trigonal InAlP2 in P3m1, (0001) in-plane biaxial strain of +1.5%; PET-MAD-S 1.6+D3(BJ) (machine-learned potential); direction-averaged lattice contribution to the thermal conductivity at 300 K 37.74 W/m-K; phonon thermal conductivity perpendicular to the c-axis at 300 K 43.74 W/m-K; c-axis phonon thermal conductivity κph at T = 300 K 25.74 W/m-K; isotropic average of the lattice thermal conductivity tensor at 300 K in the absence of isotopic disorder 37.88 W/m-K
wurtzite ZnS in P6_3mc, shear strain of +4.5% between the [0001] and [11-20] directions; PET-OMat-S (machine-learned potential); direction-averaged lattice contribution to the thermal conductivity at 300 K 30.17 W/m-K; phonon thermal conductivity perpendicular to the c-axis at 300 K 30.21 W/m-K; c-axis phonon thermal conductivity κph at T = 300 K 30.09 W/m-K; isotropic average of the lattice thermal conductivity tensor at 300 K in the absence of isotopic disorder 32.73 W/m-K [measured: unstrained ZnS (F-43m): thermal conductivity 27 W/(m K) (300 K), thermal conductivity 27 W/(m K) (m-ZnS grade); unstrained ZnS (wurtzite, P63mc): thermal conductivity 27 W/(m K) (in the basal plane)]
rhombohedral Si2Ge3 in R-3m; PET-MAD-S 1.6 (machine-learned potential); direction-averaged lattice contribution to the thermal conductivity at 300 K 36.27 W/m-K; phonon thermal conductivity perpendicular to the c-axis at 300 K 43.53 W/m-K; c-axis phonon thermal conductivity κph at T = 300 K 21.76 W/m-K; isotropic average of the lattice thermal conductivity tensor at 300 K in the absence of isotopic disorder 40.29 W/m-K
layered hexagonal MgMoN2; PET-MAD-S 1.6 (machine-learned potential); direction-averaged lattice contribution to the thermal conductivity at 300 K 47.63 W/m-K; phonon thermal conductivity perpendicular to the c-axis at 300 K 57.83 W/m-K; c-axis phonon thermal conductivity κph at T = 300 K 27.22 W/m-K; isotropic average of the lattice thermal conductivity tensor at 300 K in the absence of isotopic disorder 59.51 W/m-K
cubic Ga3AlN4 in P-43m, (001) in-plane biaxial strain of +1.6%; PET-OMat-S (machine-learned potential); direction-averaged lattice contribution to the thermal conductivity at 300 K 94.94 W/m-K; phonon thermal conductivity perpendicular to the c-axis at 300 K 95.72 W/m-K; c-axis phonon thermal conductivity κph at T = 300 K 93.38 W/m-K; isotropic average of the lattice thermal conductivity tensor at 300 K in the absence of isotopic disorder 102.5 W/m-K
delafossite AgAlO2 in R-3m; PET-OMat-S (machine-learned potential); direction-averaged lattice contribution to the thermal conductivity at 300 K 34.90 W/m-K; phonon thermal conductivity perpendicular to the c-axis at 300 K 36.38 W/m-K; c-axis phonon thermal conductivity κph at T = 300 K 31.93 W/m-K; isotropic average of the lattice thermal conductivity tensor at 300 K in the absence of isotopic disorder 35.35 W/m-K
B3 BeSe; PET-OMAD-S (machine-learned potential); direction-averaged lattice contribution to the thermal conductivity at 300 K 110.6 W/m-K; isotropic average of the lattice thermal conductivity tensor at 300 K in the absence of isotopic disorder 246.1 W/m-K
trigonal SrMg2AsP in P3m1, 3:3 superlattice; DFT (r2SCAN); direction-averaged lattice contribution to the thermal conductivity at 300 K 6.004 W/m-K; phonon thermal conductivity perpendicular to the c-axis at 300 K 6.950 W/m-K; c-axis phonon thermal conductivity κph at T = 300 K 4.112 W/m-K; isotropic average of the lattice thermal conductivity tensor at 300 K in the absence of isotopic disorder 6.081 W/m-K
PbTiO3 in P21/m; DFT (PBEsol) (remark: doubtful); direction-averaged lattice contribution to the thermal conductivity at 300 K 2.627 W/m-K; isotropic average of the lattice thermal conductivity tensor at 300 K in the absence of isotopic disorder 2.631 W/m-K [measured: PbTiO3 (P4mm): thermal conductivity 2 W/(m K) (single crystal)]
tetragonal GaAl3Bi4 in P-4m2; PET-OMat-S (machine-learned potential); direction-averaged lattice contribution to the thermal conductivity at 300 K 11.56 W/m-K; phonon thermal conductivity perpendicular to the c-axis at 300 K 11.95 W/m-K; c-axis phonon thermal conductivity κph at T = 300 K 10.77 W/m-K; isotropic average of the lattice thermal conductivity tensor at 300 K in the absence of isotopic disorder 11.57 W/m-K
zinc-blende BAs, under uniaxial strain of -1% in the [001] direction; DFT (PBEsol); direction-averaged lattice contribution to the thermal conductivity at 300 K 1200 W/m-K; phonon thermal conductivity perpendicular to the c-axis at 300 K 1211 W/m-K; c-axis phonon thermal conductivity κph at T = 300 K 1179 W/m-K; isotropic average of the lattice thermal conductivity tensor at 300 K in the absence of isotopic disorder 1379 W/m-K [measured: BAs (zincblende, F-43m): thermal conductivity 1000 W/(m K) (single crystal, grown by CVT with NH4I); unstrained BAs (F-43m): thermal conductivity 1320 W/(m K) (295 K); unstrained BAs (zincblende, F-43m): thermal conductivity 11.4 W/(cm K)]
orthorhombic BeHg2Te3 in Cmc2_1; DFT (r2SCAN) (remark: doubtful); direction-averaged lattice contribution to the thermal conductivity at 300 K 0.966 W/m-K; isotropic average of the lattice thermal conductivity tensor at 300 K in the absence of isotopic disorder 0.968 W/m-K
hexagonal Li3As in P6_3/mmc; DFT (PBEsol) (remark: doubtful); direction-averaged lattice contribution to the thermal conductivity at 300 K 3.047 W/m-K; phonon thermal conductivity perpendicular to the c-axis at 300 K 3.066 W/m-K; c-axis phonon thermal conductivity κph at T = 300 K 3.011 W/m-K; isotropic average of the lattice thermal conductivity tensor at 300 K in the absence of isotopic disorder 3.060 W/m-K
orthorhombic InAl4N5 in Imm2, (001) in-plane biaxial strain of -3%; PET-MAD-S 1.6 (machine-learned potential); direction-averaged lattice contribution to the thermal conductivity at 300 K 88.59 W/m-K; isotropic average of the lattice thermal conductivity tensor at 300 K in the absence of isotopic disorder 88.98 W/m-K
Li12Bi3Sb in Pm-3m; DFT (PBEsol); direction-averaged lattice contribution to the thermal conductivity at 300 K 2.045 W/m-K; isotropic average of the lattice thermal conductivity tensor at 300 K in the absence of isotopic disorder 2.055 W/m-K
rhombohedral MgTe in R3m, (0001) in-plane biaxial strain of -0.5%; PET-OMat-S (machine-learned potential); direction-averaged lattice contribution to the thermal conductivity at 300 K 9.730 W/m-K; phonon thermal conductivity perpendicular to the c-axis at 300 K 9.720 W/m-K; c-axis phonon thermal conductivity κph at T = 300 K 9.751 W/m-K; isotropic average of the lattice thermal conductivity tensor at 300 K in the absence of isotopic disorder 10.04 W/m-K